Calculated properties

r²SCAN+rVV10 gives K2Sn2O3 (P41212) a volume of 20.6 Å³ per atom. Experimentally, K2Sn2O3 (R-3m) has a volume of 21.28 Å³/atom (diffraction).

r2SCAN meta-GGA predicts that PbO2 (Pa-3) has a volume of 16.4 Å³ per atom. When PbO2 (P42/mnm) is measured, the volume is 13.88 Å³/atom (diffraction).

r²SCAN0 predicts that Ca7F48LiTe8 (No. 160) has a volume of 18.3 Å³ per atom.

r2SCAN meta-GGA gives Ca12Si3O16(OH)4 (P21212) a volume of 12.2 Å³ per atom.

HSE06 hybrid DFT predicts that NdZnAsO (R-3m) has a volume of 18.8 Å³ per atom.

r2SCAN meta-GGA predicts that ordered Ta0.25Nb0.75N (No. 187) has a volume of 10.8 Å³ per atom.

r2SCAN meta-GGA predicts that Ag3Pd (No. 25) has a volume of 16.6 Å³ per atom.

r²SCAN+rVV10 gives LiN3O4·2H2O (No. 15) a volume of 9.2 Å³ per atom.

r2SCAN meta-GGA gives Pd6Pt19Cu7 (R32) a volume of 14.5 Å³ per atom.

HSE06 hybrid DFT gives Gd7GaNbV7O32 (Cm) a volume of 13.5 Å³ per atom.

r2SCAN meta-GGA predicts that Ca36HN11Te18 (No. 5) has a volume of 25.1 Å³ per atom.

r2SCAN meta-GGA gives Ag24Ca7F48Li (No. 8) a volume of 15.7 Å³ per atom.

r2SCAN meta-GGA predicts that SiSnY (No. 63) has a volume of 23.3 Å³ per atom.

r2SCAN meta-GGA gives PoO2 (polonium(IV) oxide) (No. 61) a volume of 15.1 Å³ per atom. When PoO2 (Fm-3m) is measured, the volume is 14.93 Å³/atom (diffraction).

HSE06+D3 gives Au4F48NbP7Sb4 (No. 1) a volume of 16.3 Å³ per atom.

r2SCAN meta-GGA gives OSeSr2 (No. 59) a volume of 24.7 Å³ per atom.

r2SCAN meta-GGA gives Co4KP3 (No. 123) a volume of 15.0 Å³ per atom.

r²SCAN+rVV10 predicts that ordered InSe0.5S0.5 (No. 156) has a volume of 32.2 Å³ per atom.

r²SCAN+U gives W2O3 (ditungsten trioxide) (No. 167) a volume of 11.7 Å³ per atom.

r2SCAN meta-GGA predicts that Mn2O12Rb5 (No. 2) has a volume of 17.3 Å³ per atom.

r2SCAN meta-GGA gives HoO2Rb (No. 166) a volume of 16.8 Å³ per atom. In experiments on it, the volume is 16.76 Å³/atom (diffraction).

r²SCAN+rVV10 predicts that B5C6N5 (P-6m2) has a volume of 8.8 Å³ per atom.

r²SCAN+rVV10 predicts that Cl6Na2Th (No. 136) has a volume of 28.5 Å³ per atom.

r2SCAN meta-GGA gives Ti3IrO (Pnma) a volume of 13.5 Å³ per atom.

r2SCAN meta-GGA predicts that Be2C2Ti (No. 164) has a volume of 8.1 Å³ per atom.

r²SCAN+rVV10 gives Sn (elemental tin) (No. 96) a volume of 30.3 Å³ per atom. As measured, Sn (I41/amd) has a volume of 27.06 Å³/atom (298 K, diffraction).

r2SCAN meta-GGA gives AuGe2 (No. 63) a volume of 21.7 Å³ per atom.

r2SCAN meta-GGA gives AlGeMgO6Y (No. 15) a volume of 11.1 Å³ per atom.

r2SCAN meta-GGA predicts that HgInK3S3Te (No. 14) has a volume of 31.9 Å³ per atom.

r²SCAN+rVV10 predicts that BaCaCuH5 (No. 40) has a volume of 13.5 Å³ per atom.

r2SCAN meta-GGA gives Ni2Pd4Pt3 (No. 107) a volume of 14.2 Å³ per atom.

r²SCAN+D4 predicts that F12Ta2Zn (No. 148) has a volume of 13.5 Å³ per atom.